Simulation summary

D022 Al3Ti / PBEsol / density of states N(E) averaged over approximately EF ± 0.2 eV: 0.437 states/eV per atom / average band velocity magnitude at EF: 4.590 10⁵ m/s / Hill-averaged shear modulus GH: 92.14 GPa / E_VRH: 216.7 GPa / elastic tensor component C11: 201.6 GPa / elastic tensor component C12: 89.08 GPa [experimental value: shear modulus = 93 GPa (tI8, polycrystal, average of single-crystal constants), Young's modulus = 215.7 GPa (D0_22), C11 = 217.7 GPa (tetragonal, single crystal), C12 = 57.7 GPa (tetragonal, single crystal)]
Ti (space group Fm-3m), +1.6% biaxial strain in the (111) plane, other dimensions held / r2SCAN / basal-plane resistivity due to electron-phonon scattering at room temperature: 45.23 uOhm cm / 300 K lattice-scattering resistivity along c: 45.55 uOhm cm / electron-phonon coupling constant λ: 1.208 / electronic MFP λe (T = 300 K): 1.587 nm [experimental value: unstrained Ti (P63/mmc): resistivity = 48 μΩ cm (single crystal, along c, 273 K), electron–phonon coupling constant = 0.38 (by McMillan's formula, from Tc and Debye temperature, mu* = 0.13); unstrained Ti (hexagonal, P63/mmc): resistivity = 45.4 μΩ cm (single crystal, in the basal plane, 298 K)]
L12 Al3Hf / LAK / volume per atom: 17.0 A^3/atom
wurtzite ZnTe, under 3 GPa / LDA / orientationally averaged effective hole mass (harmonic average): 0.243 m_0 [experimental value: ZnTe (phase not stated) at ambient pressure: hole mass = 0.6 m_e (weighted average)]